Li3NpS4 (space group C2/c); r2SCAN meta-GGA (remark: doubtful: it includes the strain energy of another functional's geometry); ΔE_f: -1.56 eV atom⁻¹
AuCu2Al (space group P4/mmm); LAK (remark: doubtful: it includes the strain energy of another functional's geometry); ΔE_f: -0.16 eV atom⁻¹
CaCu4In2Sn (space group R-3m); DFT (PBEsol); ΔE_f: -0.05 eV atom⁻¹
C5H4P2O3Te2 (space group P-1); rVV10; ΔE_f: -0.08 eV atom⁻¹
LuPt2Ni (space group P4/mmm); DFT (PBEsol); ΔE_f: -0.82 eV atom⁻¹
PdNi2Au2In (space group P3m1); DFT-LDA; ΔE_f: -0.05 eV atom⁻¹
NbAgCu4 (space group F-43m); BLYP; ΔE_f: 0.13 eV atom⁻¹
MnZn3Te2Se2 (space group Cmm2); HSE06 hybrid DFT (remark: not the ground state); ΔE_f: -0.68 eV atom⁻¹
Ga8Bi4As3Sb (space group P3m1); DFT-LDA; ΔE_f: -0.05 eV atom⁻¹
Fe2PdPtTe8 (space group C2/m); r2SCAN meta-GGA (remark: doubtful: it includes the strain energy of another functional's geometry); ΔE_f: -0.16 eV atom⁻¹
CuBiS2 (space group I-42d); r2SCAN+D3(BJ) (remark: doubtful: it includes the strain energy of another functional's geometry); ΔE_f: -0.27 eV atom⁻¹; vs experiment: CuBiS2 (Pnma): formation enthalpy -138.2 kJ/mol (298 K, EMF)
TiPt2S3Se3 (space group P3m1); r2SCAN meta-GGA (remark: doubtful: it includes the strain energy of another functional's geometry); ΔE_f: -0.73 eV atom⁻¹
Ba4BiO6 (space group R-3c); optPBE-vdW (remark: doubtful: it includes the strain energy of another functional's geometry); ΔE_f: -2.45 eV atom⁻¹
BaSi2 (space group P4_332); PET-OMat-S (machine-learned potential); ΔE_f: -0.30 eV atom⁻¹; vs experiment: BaSi2 (Pnma): formation enthalpy -140 kJ/mol (powder, Knudsen effusion vapour pressures)
SrHg2Ga2 (space group P4/nmm); revTPSS (remark: doubtful: it includes the strain energy of another functional's geometry); ΔE_f: -0.38 eV atom⁻¹
SmCuO3 (space group Pm-3m); SevenNet-0 (machine-learned potential); ΔE_f: -1.91 eV atom⁻¹
Ag2SnSTe2 (space group P3m1); HSE06 hybrid DFT; ΔE_f: -0.10 eV atom⁻¹
Mg2SiO4 (space group I4/mmm); DFT (PBEsol); ΔE_f: -2.60 eV atom⁻¹; vs experiment: Mg2SiO4 (Pnma): formation enthalpy -2174 kJ/mol (298 K)
Ag7In (space group Fmmm); rMS-RPBEl; ΔE_f: -0.04 eV atom⁻¹
PbSn2ZnTe4 (space group Pmm2); PET-OMAD-S (machine-learned potential); ΔE_f: -0.25 eV atom⁻¹
BeAg2GeS4 (space group I-4); SOGGA; ΔE_f: -0.43 eV atom⁻¹
Zr4NbN4 (space group I4/m); r2SCAN meta-GGA; ΔE_f: -1.73 eV atom⁻¹
In3Se3S (space group R-3m); SevenNet-0 (machine-learned potential); ΔE_f: -0.51 eV atom⁻¹
Zn7S5SeTe (space group R3m); DFT-LDA (remark: doubtful: it includes the strain energy of another functional's geometry); ΔE_f: -0.65 eV atom⁻¹
MgZrNi (space group P-62m); r2SCAN meta-GGA; ΔE_f: -0.19 eV atom⁻¹
Cu4Hg2SiGeS8 (space group Amm2); DFT (PBEsol); ΔE_f: -0.40 eV atom⁻¹
Hf4NiPd7Zn4 (space group P-43m); HSE06 hybrid DFT; ΔE_f: -0.73 eV atom⁻¹
MnAu6Cd (space group C2/m); MACE-MPA-0 (machine-learned potential); ΔE_f: -0.11 eV atom⁻¹
Sr2IrAl2 (space group C2/m); PBEsol+SOC (remark: doubtful: it includes the strain energy of another functional's geometry); ΔE_f: -0.37 eV atom⁻¹
Hf4C3Se (space group Cmmm); rMS-RPBEl; ΔE_f: -0.87 eV atom⁻¹
SrNi2P2 (space group I4/mmm); rSCAN (remark: doubtful: it includes the strain energy of another functional's geometry); ΔE_f: -0.87 eV atom⁻¹
ordered Mg0.25Cd0.75Te (space group Pm-3m); DFT (PBEsol); ΔE_f: -0.39 eV atom⁻¹